DFT results

We ran r2SCAN on wurtzite indium phosphide (shear strain of +1.5% between the [0001] and [1-100] directions) and found that its hole mass (harmonic mean over directions) is 0.204 m_e, its energy relative to the unstrained cell is 0.513 meV/atom and its shear stress is 0.426 GPa. When InP (P63mc) is measured, the hole mass is 0.25 m_e (nanostructure, in the basal plane, magneto-photoluminescence up to 29 T). When vacancy-ordered double perovskite cesium hexachlorostannate is calculated with LAK (remark: doubtful), the hole mass (harmonic mean over directions) is 1.731 m_e. When C5H5NTe3 (space group P-1) is calculated with rVV10 (remark: doubtful: the gap is so narrow that the bands may be inverted), the hole mass (harmonic mean over directions) is 1.526 m_e. We ran r2SCAN on GaAl6P2As5 (space group Imm2) and found that its hole mass (harmonic mean over directions) is 0.311 m_e.